{"formula": "FeWO₄", "sg": "F4̄3m, No. 216", "xc": "DFT (PBE)", "net moment [μB per atom]": 0.67}
{"formula": "PbLa2Se4", "sg": "I-42d", "xc": "r2SCAN+rVV10", "energy of formation [eV per atom]": -1.87}
{"formula": "Mg₄Ni₂Be", "sg": "I4/mmm, No. 139", "xc": "r2SCAN+rVV10", "computed band gap [eV]": 0.00}
{"formula": "NpIr₂Sn₂", "sg": "P4/nmm, No. 129", "xc": "DFT (r2SCAN)", "remark": "the magnetic order is undecided", "net moment [μB per atom]": 0.00}
{"formula": "Li4BO2I3", "sg": "C2", "xc": "DFT (PBE)", "volume [Å³ per atom]": 25.2}
{"formula": "AlB2-type CrB2", "sg": "P6/mmm", "measured": "shear modulus 175 GPa (single crystal, 300 K, rectangular parallelepiped resonance), Young's modulus 540 GPa", "xc": "DFT (r2SCAN)", "shear modulus [GPa]": 198.1, "Young's modulus [GPa]": 461}
{"formula": "Ba₂Au₂BiSb", "sg": "P6̄m2, No. 187", "xc": "DFT (r2SCAN)", "density [g/cm³]": 8.59, "energy above competing phases [meV/atom]": 5, "cohesive energy [eV/atom]": 3.63, "states at Fermi level [per eV per atom]": 0.039}
{"formula": "CsPbBr₃", "sg": "Cmcm, No. 63", "xc": "DFT (r2SCAN)", "electronic permittivity by r2SCAN": 3.94}
{"formula": "MgIn₂Se₄", "sg": "R3̄m, No. 166", "xc": "hybrid DFT (HSE06)", "computed least direct gap [eV]": 1.29}
{"formula": "FeNiAl₂", "sg": "Pmmm, No. 47", "xc": "DFT (r2SCAN)", "largest atomic moment [μB]": 2.31, "magnetisation [T]": 0.00, "size of the spin polarisation at Fermi level [%]": 0.0, "lead of parallel spins over the best other order [meV per magnetic atom]": -17.2}
{"formula": "Cs2AgGaBr6", "sg": "P21/m", "xc": "hybrid DFT (HSE06)", "computed least direct gap [eV]": 3.25}
{"formula": "Ba₃Pb₂O₇", "sg": "Cmcm, No. 63", "xc": "DFT (r2SCAN)", "computed least direct gap [eV]": 0.97}
{"formula": "LaYAg₂Te₄", "sg": "P3̄m1, No. 164", "xc": "r2SCAN+rVV10", "net moment [μB per atom]": 0.00}
{"formula": "TlAlF4", "sg": "P4/mmm", "xc": "r2SCAN+rVV10", "shear modulus [GPa]": 35, "Young's modulus [GPa]": 91}
{"formula": "Ti₃Te", "sg": "Pm3̄n, No. 223", "xc": "DFT (r2SCAN)", "largest atomic moment [μB]": 0.32, "magnetisation [T]": 0.23, "size of the spin polarisation at Fermi level [%]": 28, "lead of parallel spins over the best other order [meV per magnetic atom]": 1}
{"formula": "La₃AuSb₂Te₃", "sg": "Pmmn, No. 59", "xc": "DFT (r2SCAN)", "density [g/cm³]": 7.46, "energy above competing phases [meV/atom]": 35, "cohesive energy [eV/atom]": 4.44, "states at Fermi level [per eV per atom]": 0.15}
{"formula": "FeVO4", "sg": "I4/mmm", "xc": "r2SCAN+U", "net moment [μB per atom]": 0.00}
{"formula": "KCuMoS₄", "sg": "I4̄, No. 82", "xc": "DFT (r2SCAN)", "volume [Å³ per atom]": 25.0}
{"formula": "(CNCl)(CCl₄)", "sg": "P2₁/m, No. 11", "xc": "DFT (r2SCAN)", "density [g/cm³]": 1.64, "energy above competing phases [meV/atom]": 182, "cohesive energy [eV/atom]": 3.33}
{"formula": "YAl₄C₄", "sg": "P3̄m1, No. 164", "xc": "DFT (r2SCAN)", "energy of formation [eV per atom]": -0.26}
{"formula": "LaRhS3", "sg": "Pnma", "xc": "DFT (PBE)", "density [g/cm³]": 5.72, "cohesive energy [eV/atom]": 5.17}
{"formula": "LuAl(HF₂)₃F₃", "sg": "R3, No. 146", "xc": "hybrid DFT (HSE06)", "computed least direct gap [eV]": 9.96}
{"formula": "Ti₂Sn", "sg": "P6₃/mmc, No. 194", "xc": "DFT (PBE)", "density [g/cm³]": 6.45, "energy above competing phases [meV/atom]": 2, "cohesive energy [eV/atom]": 4.91, "states at Fermi level [per eV per atom]": 0.34}
{"formula": "Sr₃CaB₈O₁₆", "sg": "P2, No. 3", "xc": "DFT (r2SCAN)", "energy of formation [eV per atom]": -2.91}
{"formula": "ZrBe₂", "sg": "P6/mmm, No. 191", "xc": "DFT (PBE)", "net moment [μB per atom]": 0.00}
{"formula": "Ni₂Si", "sg": "C2/m, No. 12", "case": "non-spin-polarized", "measured": "Ni2Si (Pnma): band gap 0 eV (metallic, no gap)", "xc": "DFT (r2SCAN)", "computed band gap [eV]": 0.00}
{"formula": "AgHgSbSe2S", "sg": "Cmc21", "xc": "r2SCAN+rVV10", "density [g/cm³]": 6.63, "cohesive energy [eV/atom]": 2.71}
{"formula": "CsYCd₂Se₄", "sg": "P3m1, No. 156", "xc": "hybrid DFT (HSE06)", "computed band gap [eV]": 2.28}
{"formula": "hexagonal GaTe", "sg": "P6₃/mmc, No. 194", "measured": "GaTe (C2/m): formation enthalpy -78.8 kJ/mol, or -0.40835 eV/atom (298 K, calorimetry)", "xc": "optB86b-vdW", "energy of formation [eV per atom]": -0.32}
{"formula": "GdNiSi", "sg": "Pnma", "xc": "DFT (r2SCAN)", "volume [Å³ per atom]": 17.2}
{"formula": "CsPd₂F₅", "sg": "Imma, No. 74", "xc": "r2SCAN+rVV10", "largest atomic moment [μB]": 1.35, "magnetisation [T]": 0.00, "lead of parallel spins over the best other order [meV per magnetic atom]": -27}
{"formula": "In₂SnS₄", "sg": "Fd3̄m, No. 227", "xc": "DFT (r2SCAN)", "net moment [μB per atom]": 0.00}